Calculated properties

Q: What does optB88-vdW give for orthorhombic Zr2VN (Immm)?
A: The density of states within about 0.2 eV of the Fermi energy is 0.929 states/eV per atom and the Fermi-surface average of v_F is 2.267 10⁵ m/s.

Task: estimate the DFT (PBEsol) result for fergusonite YNbO4 (C2/c).
Answer: mean atomic volume 12.1 Å³ per atom
When it is measured, the volume is 12.36 Å³/atom (diffraction).

Task: estimate the r2SCAN+rVV10 result for cubic PtAlSn (F-43m).
Answer: E_f -0.70 eV per atom

Task: estimate the SevenNet-l3i5 (machine-learned potential) result for monoclinic Sr2ThLi2Te5 (C2/m).
Answer: G_Hill 12.79 GPa, Young's modulus E in the Hill approximation 33.46 GPa, Voigt-Reuss-Hill Poisson ratio ν_VRH 0.308, speed of sound (longitudinal, polycrystalline) 2.925 km s⁻¹, transverse elastic wave velocity in the polycrystal 1.540 km s⁻¹ and Debye temperature from elastic constants 160.5 K

Q: What does DFT (PBEsol) give for tetragonal Ta2NbVN4 (P4mm) (remark: not the ground state; doubtful)?
A: The single-crystal elastic constant C33 is 564.4 GPa, the single-crystal elastic constant C44 is 63.43 GPa, the Voigt-Reuss-Hill Poisson ratio ν_VRH is 0.331, the speed of sound (longitudinal, polycrystalline) is 6.625 km s⁻¹, the transverse elastic wave velocity in the polycrystal is 3.333 km s⁻¹ and the Debye temperature from elastic constants is 515.4 K.

Q: What does MACE-MPA-0 (machine-learned potential) give for tetragonal MgHg3S4 (I-42m)?
A: The lowest zone-centre optic mode frequency (negative when imaginary) is 29.81 cm^-1.

Q: What does DFT (r2SCAN) give for cubic BaSrAl4 (F-43m)?
A: The density of states within about 0.2 eV of the Fermi energy is 0.490 states/eV per atom, the intraband plasma frequency ω_p (isotropic average) is 4.838 eV and the bulk resistivity × MFP, directional mean is 14.82 10⁻¹⁶ Ω m².

Task: estimate the RPA@r2SCAN result for cubic Be4IrAl (F-43m).
Answer: E_f -0.61 eV per atom